DFT results

crystal & space group & system & method & remark & result & expt. \\
\hline
intermetallic Au$_{2}$CuSn$_{3}$ & P$\bar{3}$m1, no. 164 & -0.75% [0001] uniaxial strain & PET-OMat-S (machine-learned potential) & - & E$_{strained}$ − E$_{unstrained}$ 0.403 meV atom⁻¹; uniaxial normal stress (compression negative) -0.746 GPa & - \\
2H-copper indium oxide & - & (0001) plane strained biaxially by -1.2% & DFT (PBEsol) & without LO-TO splitting & highest Γ-point phonon frequency 717 cm^-1 & unstrained CuInO2 (3-layer polytype, R-3m): highest zone-centre phonon 678 cm⁻¹ (powder, Raman) \\
KAlTi2O6 & Amm2 & - & DFT (PBEsol) & - & E$_{form}$ -2.8 eV per atom & - \\
Ba$_{2}$MnZn$_{2}$F$_{10}$ (barium manganese zinc fluoride) & C2/m, no. 12 & - & PBE+U & - & lattice constant a 18.96 Å; lattice constant b 6.120 Å; lattice constant c 8.132 Å; lattice angle β of the conventional cell 111.0 degrees & - \\
PdPtGe2 & P4mm & started as Pmm2 & DFT (PBEsol) & - & E$_{form}$ -0.5 eV per atom & - \\
monoclinic InGaAl₂O₆ & Cm & uniaxial [100] strain of +0.5% & DFT (PBE) & - & calculated smallest direct gap 2.276 eV & - \\
lanthanum orthotantalate & P$\bar{4}$m2, no. 115 & in the unit cell of YTaO$_{4}$ & SevenNet-0 (machine-learned potential) & doubtful & minimum optical phonon frequency ω$_{min}$ at the Γ point (imaginary modes negative) -76.11 cm^-1 & - \\
CsCl-type CoGa & - & +1.6% strain along [111], no Poisson relaxation & WC & - & D(E) averaged from about 0.2 eV below to about 0.2 eV above E$_{F}$ 0.645 states/eV per atom; average v$_{F}$ 2.473 10⁵ m/s & - \\
PtMo2ReS8 & P3m1 & - & PBE+D3(BJ) & - & E$_{form}$ -0.6 eV per atom & - \\
InAlN$_{2}$ (indium aluminum nitride) & P3m1, no. 156 & +3% strain along [0001], no Poisson relaxation & PBE+D3(BJ) & - & electron effective mass 0.11 m_0 & - \\
Ta & Fm-3m & - & DFT (PBEsol) & doubtful: the cell is unstable against strain in DFT & C$_{11}$ 106.5 GPa; C$_{12}$ 249.5 GPa; C$_{44}$ 51.40 GPa & - \\
L21 CrCo$_{2}$Al & - & (111) plane strained biaxially by +1.5% & DFT (r2SCAN) & - & D(E) averaged from about 0.2 eV below to about 0.2 eV above E$_{F}$ 0.607 states/eV per atom; average v$_{F}$ 2.091 10⁵ m/s; spin polarization around the Fermi energy 91.61 %; maximum local spin moment 1.638 μ_B & - \\
AuBSi & P6$_{3}$/mmc, no. 194 & - & MACE-MPA-0 (machine-learned potential) & doubtful: it relaxed to a cell whose proportions differ from the given one's by over 8%; without LO-TO splitting & highest Γ-point phonon frequency 597 cm^-1 & - \\
Sn$_{2}$STe & P4/mmm, no. 123 & at p = 2 GPa & DFT (PBE) & - & minimum optical phonon frequency ω$_{min}$ at the Γ point (imaginary modes negative) -106.5 cm^-1 & - \\
Ge$_{7}$C & P$\bar{4}$3m, no. 215 & - & DFT (PBE) & without LO-TO splitting & highest Γ-point phonon frequency 462 cm^-1 & - \\
cubic tripotassium bismuthide & - & -1% [110] uniaxial strain & SevenNet-l3i5+D3(BJ) (machine-learned potential) & without LO-TO splitting & highest Γ-point phonon frequency 116 cm^-1 & - \\
W$_{2}$Se$_{3}$S & Cm, no. 8 & (100) plane strained biaxially by -1.5% & PBE+D3(BJ) & - & hole conductivity effective mass (directional harmonic mean) 0.878 m_0; E$_{strained}$ − E$_{unstrained}$ 6.980 meV atom⁻¹; direction-averaged in-plane stress σ$_{ip}$ (positive for tension) -3.881 GPa & - \\
KBiO3 & Pm-3m & on the lattice of KNbO3 & DFT (PBE) & - & Hill-averaged shear modulus G$_{H}$ 100.6 GPa; modulus of elasticity (Hill average) 257.9 GPa; C$_{11}$ 448.2 GPa; C$_{12}$ 71.79 GPa; C$_{44}$ 64.28 GPa; ν (Hill average) 0.282 & - \\
WSnS$_{2}$Te$_{2}$ & Cm, no. 8 & - & rev-vdW-DF2 & - & D(E) averaged from about 0.4 eV below to about 0.4 eV above E$_{F}$ 0.356 states/eV per atom & - \\
lead dibromide & - & ultrathin sheet & DFT (r2SCAN) & without LO-TO splitting & highest Γ-point phonon frequency 142 cm^-1 & - \\
AgAuO2 & P-3m1 & - & DFT (PBEsol) & - & D(E) averaged from about 0.2 eV below to about 0.2 eV above E$_{F}$ 0.594 states/eV per atom; average v$_{F}$ 2.686 10⁵ m/s & - \\
MoWO$_{5}$ (molybdenum tungsten oxide) & Amm2, no. 38 & - & vdW-DF & - & D(E) averaged from about 0.2 eV below to about 0.2 eV above E$_{F}$ 0.330 states/eV per atom & - \\
NaLiBa$_{2}$Pd$_{2}$H$_{6}$ & P$\bar{3}$m1, no. 164 & - & PBE+SOC & - & volume 16 Å^3/atom & - \\
GaAlAsP & Pmm2, no. 25 & at p = 1.5 GPa & PBEsol+SOC & - & calculated smallest direct gap 1.275 eV & - \\
BC$_{2}$P & P222$_{1}$, no. 17 & -3.6% [100] uniaxial strain & DFT (PBE) & - & lattice constant a 3.910 Å; lattice constant b 4.105 Å; lattice constant c 4.066 Å; theoretical density 3.348 g/cc; mean distance to the closest neighbouring atom 1.698 Å; shortest C–neighbor distance in the first coordination shell 1.647 Å & - \\
intermetallic CoNi$_{6}$Cu & P4/mmm, no. 123 & +1.6% strain along [001], no Poisson relaxation & DFT (PBEsol) & - & total magnetic moment per atom 0.7 μ_B/atom & - \\
SrCaPbTiO$_{6}$ & I$\bar{4}$, no. 82 & (001) plane strained biaxially by -1.5% & MACE-MPA-0 (machine-learned potential) & - & volume 13 Å^3/atom & - \\
In$_{5}$GaTe$_{4}$Se$_{2}$ & - & ultrathin sheet & hybrid DFT (HSE06) & - & calculated smallest direct gap 2.460 eV & - \\
ferroelectric lithium metatantalate & - & (0001) plane strained biaxially by +2.25% & PET-MAD-S 1.6+D3(BJ) (machine-learned potential) & - & minimum optical phonon frequency ω$_{min}$ at the Γ point (imaginary modes negative) 136.0 cm^-1 & - \\
WHfV$_{2}$O$_{8}$ (tungsten hafnium vanadium oxide) & Cmmm, no. 65 & FM state & DFT (LDA) & - & volume 11 Å^3/atom & - \\
intermetallic Mn$_{3}$Fe$_{3}$GaBi & P$\bar{6}$m2, no. 187 & -1% [0001] uniaxial strain & PET-OMat-S (machine-learned potential) & - & volume 14 Å^3/atom & - \\
NaNbO2S & P4/mmm & - & DFT (r2SCAN) & doubtful & hole conductivity effective mass (directional harmonic mean) 0.484 m_0 & - \\